IrPbLiF6 in I-4, no. 82 | hybrid DFT (HSE06) | calculated Eg^dir 3.96 eV
Cs2Se in Fm-3m, no. 225 | rev-vdW-DF2 | calculated Eg^dir 2.16 eV
BiNaP2S6 in R3, no. 146 | hybrid DFT (HSE06) | calculated Eg^dir 3.14 eV
SnBaTl2Te4 in I-42m, no. 121 | hybrid DFT (HSE06) | calculated Eg^dir 1.00 eV
Hf6O9N2 in P1, no. 1 | DFT (PBE) | calculated Eg^dir 3.71 eV
TaI2Cl2 in Immm, no. 71 | hybrid DFT (HSE06) | calculated Eg^dir 2.01 eV | calculated band gap including spin-orbit coupling 1.93 eV
BaGeBr4 in P2_1, no. 4 | hybrid DFT (HSE06) | calculated Eg^dir 4.14 eV
Ca2GeSiN4 in I-4, no. 82 | DFT (r2SCAN) | calculated Eg^dir 4.31 eV
BaTa2O11As2 in R-3m, no. 166 | hybrid DFT (HSE06) | calculated Eg^dir 4.42 eV
cubic SnK2Br6 | hybrid DFT (HSE06) | calculated Eg^dir 2.11 eV
K4Ac7Cl25 in Pm | HSEsol | calculated Eg^dir 5.87 eV | density 4.23 g/cm^3 | energy above the convex hull of competing phases 20 meV/atom
Ca2CdTeO6 in P21/c | hybrid DFT (HSE06) | calculated Eg^dir 3.77 eV; vs lab value: band gap = 3.9 eV (powder, diffuse reflectance)
fluoborite (Mg3BO3F3) | hybrid DFT (HSE06) | calculated Eg^dir 7.61 eV
PbO3H3 in R3, no. 146 | DFT (r2SCAN) | calculated Eg^dir 2.75 eV
Co3OF5 in Cm, no. 8 | DFT (r2SCAN) | calculated Eg^dir 1.23 eV
RbAuO2 in Cmcm | hybrid DFT (HSE06) | calculated Eg^dir 3.76 eV
CdMgPo2 in R3m, no. 160 | hybrid DFT (HSE06) | calculated Eg^dir 0.88 eV
Hg2LiCsBr6 in P-1, no. 2 | r2SCAN+rVV10 | calculated Eg^dir 2.52 eV
Hg2S2O6 in R-3, no. 148 | hybrid DFT (HSE06) | calculated Eg^dir 3.39 eV
CuLiO2 in C2/m, no. 12 | hybrid DFT (HSE06) | calculated Eg^dir 2.89 eV | density 4.54 g/cm^3 | energy above the convex hull of competing phases 52 meV/atom
AlPt2Zr2Sb in Pmn2_1, no. 31 | hybrid DFT (HSE06) | calculated Eg^dir 1.28 eV
BaZnAs2 in Imm2 | r2SCANh | calculated Eg^dir 0.59 eV | density 5.79 g/cm^3
Tl2MgF4 in I4/mmm | hybrid DFT (HSE06) | calculated Eg^dir 4.81 eV | density 7.03 g/cm^3
LuLaO2F2 in P2/c, no. 13 | DFT (PBEsol) | calculated Eg^dir 4.67 eV